{"compound": "CsLiBeH₄", "space_group": "P2₁/m", "method": "r²SCAN + SOC", "r2SCAN gap with the coupling [eV]": 4.62}
{"compound": "KAgSe", "space_group": "P6₃/mmc", "method": "r²SCAN + SOC", "r2SCAN gap with the coupling [eV]": 0.59}
{"compound": "Pb₃O₂(SO₃)", "space_group": "Cmc2₁", "method": "r²SCAN + SOC", "r2SCAN gap with the coupling [eV]": 2.84}
{"compound": "SrO", "space_group": "P63/mmc", "method": "r²SCAN + SOC", "r2SCAN gap with the coupling [eV]": 3.69, "observed": "SrO (Fm-3m): band gap 5.7 eV"}
{"compound": "Li7VN4", "space_group": "P42/nmc", "method": "r²SCAN + SOC", "r2SCAN gap with the coupling [eV]": 2.62}
{"compound": "K₃Ca₂PaTe₆", "space_group": "C2/m", "method": "r²SCAN + SOC", "r2SCAN gap with the coupling [eV]": 1.21}
{"compound": "K₃AuH₄", "space_group": "Pmmn", "method": "r²SCAN + SOC", "r2SCAN gap with the coupling [eV]": 2.50}
{"compound": "Ag₃Sc₃HfS₈", "space_group": "C2/m", "method": "r²SCAN + SOC", "r2SCAN gap with the coupling [eV]": 1.33}
{"compound": "TiSi₂O₆", "space_group": "C2/c", "method": "r²SCAN + SOC", "r2SCAN gap with the coupling [eV]": 3.88}
{"compound": "argyrodite-type Ag₈TiS₆", "method": "r²SCAN + SOC", "r2SCAN gap with the coupling [eV]": 0.91}
{"compound": "CH₈N₃O₄PS", "space_group": "C2/c", "method": "r²SCAN + SOC", "r2SCAN gap with the coupling [eV]": 4.02}
{"compound": "InAsF6", "space_group": "R-3", "method": "r²SCAN + SOC", "r2SCAN gap with the coupling [eV]": 4.01}